First-principles data

Al<sub>4</sub>CuNi<sub>2</sub> in R-3m was studied in r²SCAN, where its calculated band gap equals 0.00 eV. Within r²SCAN, CdMgPb<sub>2</sub>Se<sub>6</sub>Sn<sub>2</sub> in C2 ((010) plane strained biaxially by -0.5%) is found to have a volume of 26.2 Å³/atom. Within MACE-MPA-0 (machine-learned potential), O<sub>6</sub>PbSiTe in P-6c2 (remark: without LO-TO splitting) is found to have a highest zone-center phonon of 756 cm-1. nickeline (NiAs) in P63/mmc (-1.5% biaxial strain in the (10-10) plane) was studied in LDA, where its lowest optical phonon at the zone centre (negative if imaginary) equals 116.2 cm⁻¹. Ge<sub>3</sub>Y in I4/mmm was studied in GGA-PBEsol, where its bulk modulus equals 76 GPa. Within PET-OMAD-S (machine-learned potential), MgSe<sub>5</sub>Te<sub>2</sub>Zn<sub>6</sub> in R3m ((0001) plane strained biaxially by +1.6%) is found to have an energy relative to the unstrained cell of 4.032 meV/atom and a mean in-plane stress, positive in tension of 1.609 GPa. Within r²SCAN, Al<sub>4</sub>CoNi<sub>2</sub> in P4/mmm is found to have a density of states within about 0.2 eV of the Fermi level of 0.307 states/eV per atom, a spin polarisation near the Fermi level of 6.88 %, a shear modulus (Hill average) of 90.10 GPa, a Young's modulus (Hill average) of 224.3 GPa, an elastic constant C11 of 290.1 GPa and an elastic constant C12 of 44.73 GPa. Mg<sub>8</sub>SSe<sub>7</sub> in P3m1 was studied in G0W0+BSE, where its refractive index at 589 nm with excitons equals 2.295. Within r²SCAN, Nb<sub>3</sub>Ta<sub>8</sub> in C2/m (at p = 1.5 GPa) is found to have a lattice constant a of 15.50 Å, a lattice constant b of 4.650 Å, a lattice constant c of 5.475 Å, a density of 14.53 g/cm³, a mean distance to the nearest neighbour of 2.831 Å and a shortest distance from Nb to its first shell of neighbours of 2.815 Å. Within PET-OMat-S (machine-learned potential), CoFeNi<sub>10</sub>Pd<sub>4</sub> in C2/m (uniaxial [010] strain of -1%) is found to have a volume of 12.2 Å³/atom. Ru9Pt in P-6m2 was studied in GGA-PBEsol, where its volume equals 13.5 Å³/atom. Within HSE, Ir2PtNi in Cmcm (remark: doubtful: it includes the strain energy of another functional's geometry) is found to have a formation energy of 0.16 eV/atom. Within r²SCAN+D3(BJ), AuSi6F5 in Cmcm is found to have a density of 2.865 g/cm³, a mean distance to the nearest neighbour of 1.725 Å, a lattice constant a of 11.99 Å, a lattice constant b of 15.40 Å, a lattice constant c of 5.780 Å and a mean distance from the Si site to its first shell of neighbours of 2.030 Å. Within HSE, FK<sub>3</sub>O<sub>4</sub>Se in P-43m is found to have a calculated band gap of 6.21 eV. Within GGA-PBEsol, NdRu2CP in Cmcm is found to have a volume of 14.7 Å³/atom. Within GW (G0W0 from r²SCAN), F<sub>6</sub>InLi<sub>2</sub>Rb in R-3 is found to have a calculated smallest direct gap of 9.836 eV. FeInNbRu in F-43m ((001) plane strained biaxially by +1.5%) was studied in GGA-PBEsol, where its volume equals 15.1 Å³/atom. Within r²SCAN, Ge<sub>3</sub>Si<sub>5</sub>Zr<sub>4</sub> in Cm is found to have a volume of 17.3 Å³/atom. CsBiSSe in R3m (-0.8% biaxial strain in the (0001) plane) was studied in PET-OMat-S (machine-learned potential), where its volume equals 32.8 Å³/atom. Within r²SCAN, Sc3GaAl4N8 in Cm (+2% biaxial strain in the (010) plane, other dimensions held) is found to have an electron effective mass of 0.33 m_e. Within SCAN, GaMg<sub>4</sub>Pt<sub>2</sub>Sn in P-6m2 is found to have a density of states within about 0.2 eV of the Fermi level of 0.173 states/eV per atom. Within HSE06@PBE, AsB<sub>6</sub> in R-3m is found to have a calculated smallest direct gap of 3.539 eV. Measurements on AsB6 (R-3m) find a smallest direct gap of 3.46 eV (film, room-temperature spectroscopic ellipsometry). InPS<sub>3</sub> in Immm was studied in rSCAN, where its onset of strong absorption (10 per μm) equals 2.914 eV, its reflectance at 589 nm equals 25.75 %, its refractive index at 589 nm equals 3.055, its extinction coefficient at 589 nm equals 0.124, its refractive index at 193 nm equals 1.757 and its extinction coefficient at 193 nm equals 1.661. Within LDA, GeSi2C2Sn in I-4m2 is found to have a density of states within about 0.2 eV of the Fermi level of 0.114 states/eV per atom.